## Zr2Ni4InGa (P-3m1, No. 164)
DFT-r2SCAN results
atomic volume: 15.2 Å^3/atom

## Mo5RhIr4 (P4/mmm, No. 123)
DFT-r2SCAN results
atomic volume: 14.7 Å^3/atom

## MgMnBr4 (P2/m, No. 10)
r²SCAN+U+rVV10 results
atomic volume: 26.7 Å^3/atom

## Pd8AgTe2 (Cm, No. 8)
DFT-r2SCAN results
atomic volume: 17.0 Å^3/atom

## NbCoP2 (Pnma, No. 62)
DFT-r2SCAN results
atomic volume: 13.5 Å^3/atom

## C10H32CoN6O16S2 (P-1, No. 2)
r²SCAN+U+rVV10 results
atomic volume: 8.7 Å^3/atom

## Ca2ErUO6 (R3, No. 146)
r²SCAN+U results
atomic volume: 14.5 Å^3/atom

## TlY(SeO4)2 (P-3m1)
DFT-r2SCAN results
atomic volume: 18.4 Å^3/atom

## K3BaAc2O6 (C2/m, No. 12)
DFT-r2SCAN results
atomic volume: 20.3 Å^3/atom

## B3N3H3Br3 (Pnma, No. 62)
r²SCAN+rVV10 results
atomic volume: 16.1 Å^3/atom
measured: volume 16.56 Å³/atom (123 K, diffraction)

## Mo4SiB (P4/mcc, No. 124)
DFT-r2SCAN results
atomic volume: 13.3 Å^3/atom

## EuCrAmZrO6 (F-43m, No. 216)
r²SCAN+U results
atomic volume: 12.7 Å^3/atom

## Ca3Fe2Si4O14 (C2/c, No. 15)
r²SCAN+U results
atomic volume: 11.8 Å^3/atom

## Ta2VRu3 (Cmmm, No. 65)
DFT-r2SCAN results
atomic volume: 15.0 Å^3/atom

## Y2GeAt2 (R-3m, No. 166)
r²SCAN+rVV10 results
atomic volume: 33.9 Å^3/atom

## Rh2Se (Cmcm)
r²SCAN+rVV10 results
atomic volume: 18.0 Å^3/atom

## RhPt2Zn (P4/mmm, No. 123)
DFT-r2SCAN results
atomic volume: 14.4 Å^3/atom

## YMg3Cu (I4mm)
DFT-r2SCAN results
atomic volume: 22.6 Å^3/atom

## TaRhAl2 (P4/mmm, No. 123)
DFT-r2SCAN results
atomic volume: 14.8 Å^3/atom

## K3PbCe3S8 (R-3m, No. 166)
r²SCAN+rVV10 results
atomic volume: 28.6 Å^3/atom

## Rb2KMgF6 (I4/m, No. 87)
DFT-r2SCAN results
atomic volume: 17.6 Å^3/atom

## Cs5Au2O (Cmcm, No. 63)
DFT-r2SCAN results
atomic volume: 53.4 Å^3/atom

## Sc4AuGaC2 (P-6m2, No. 187)
DFT-r2SCAN results
atomic volume: 16.9 Å^3/atom

## Ti4CoSb2 (I4/mcm)
DFT-r2SCAN results
atomic volume: 18.4 Å^3/atom